Simulation summary

Within MACE-MPA-0 (machine-learned potential), ordered SnGe$_{1.5}$Si$_{0.5}$N$_{4}$ (C2/m) is found to have a formation enthalpy of 0.0 eV/atom.

In$_{3}$P$_{2}$As (C222) was studied in GFN1-xTB (tight binding), where its K$_{0}$ equals 62 GPa.

ordered CdS$_{0.4}$Se$_{0.2}$Te$_{0.4}$ (I$\bar{4}$m2) (under uniaxial strain of -1.2% in the [001] direction) was studied in Stillinger-Weber (force field), where its E$_{strain}$ equals 0.756 meV/atom and its applied uniaxial stress (σ > 0 for tension) equals -0.694 GPa.

In$_{4}$P$_{2}$NSb (R3m) (under biaxial strain of -0.5% in the (0001) plane) was studied in r²SCAN, where its theoretical electronic band gap equals 0.0 eV.

Within PET-MAD-S 1.6 (machine-learned potential), GaY2BSb4 (Pm) is found to have an atomic volume of 27 Å³/atom.

In the lab, Si0.5Ge0.5 (alloy, amorphous) shows an optical gap of 1.43 eV (film, hydrogenated a-Si,Ge:H, about 50 at.% Ge, magnetron sputtered, Tauc plot). Within GW (G0W0 from PBE), zinc blende Si$_{0.5}$Ge$_{0.5}$ (under biaxial strain of +2.4% in the (110) plane) is found to have a theoretical electronic band gap of 0.9 eV.

ordered LiCl$_{0.75}$Br$_{0.25}$ (Cmmm) (under uniaxial strain of -3% in the [100] direction) was studied in GW (G0W0 from PBE), where its theoretical E$_{g}$ (direct) equals 8.047 eV.

rutile-type CaBr$_{2}$ was studied in GW (G0W0 from PBE), where its theoretical E$_{g}$ (direct) equals 6.788 eV.

Hg2ZnTe3 (C2) (+0.5% uniaxial strain along [001]) was studied in PBEsol, where its theoretical E$_{g}$ (direct) equals 0.706 eV.

Within PET-OMAD-S (machine-learned potential), Nb4TaN5 (P-6m2) (+2% uniaxial strain along [0001]) is found to have an atomic volume of 11 Å³/atom.

Within PBEsol, ordered In$_{0.5}$Ga$_{0.5}$Sb (P3m1) (+5.4% shear, axes [1$\bar{1}$00] and [0001]) is found to have an E$_{strain}$ of 5.488 meV/atom and a τ$_{shear}$ of 1.033 GPa.

Within PBE, CdZnO2 (P63mc) (remark: doubtful: the gap is so narrow that the bands may be crossed or inverted) is found to have a theoretical electronic band gap of 0.0 eV.

CsCl-type CsBr was studied in PBE+D3(BJ) (remark: doubtful), where its hole effective mass m$_{h}$* harmonically averaged over directions equals 1.149 m₀.

Measurements on unstrained TiO2 (P42/mnm) find a volume of 10.38 Å³/atom (diffraction). Within rigid-ion Morse (force field), rutile TiO$_{2}$ (under biaxial strain of -1.2% in the (110) plane) is found to have an atomic volume of 10 Å³/atom.

Within PBEsol, ordered RbIn$_{0.5}$Al$_{0.5}$Se$_{2}$ (I$\bar{4}$2m) is found to have a formation enthalpy of -1.0 eV/atom.

Within PBE+D3(BJ), PtTaSe$_{4}$ (P2/m) is found to have a cell parameter a of 5.747 Å, a lattice constant b of 3.628 Å, a cell length c of 6.252 Å, a density of 8.813 g cm⁻³, an avg. NN distance r$_{NN}$ of 2.556 Å and a β angle of the conventional unit cell of 90.50 deg.